rhombohedral NaSbTe2 (R-3m) by evGW0 from r2SCAN → least direct gap by evGW0 1.60 eV; vs observed: NaSbTe2 (alloy, Fm-3m): band gap 0.47 eV
orthorhombic RbBaNbO4 (P2_12_12_1) by evGW0 from r2SCAN → least direct gap by evGW0 6.94 eV
Li2BeCl4 (Pnma) by evGW0 from r2SCAN → least direct gap by evGW0 9.98 eV
monoclinic Si2B11P (Cm) by evGW0 from r2SCAN → least direct gap by evGW0 3.45 eV